| Crystal | Space group | Functional | Theoretical E_g [eV] | measured |
|---|---|---|---|---|
| TiPtSi2 | Cmcm | HSEsol | 0.00 | - |
| zircon LuVO4 | - | B3PW91 | 4.71 | band gap = 3.79 eV (normal-incidence reflectance maximum) |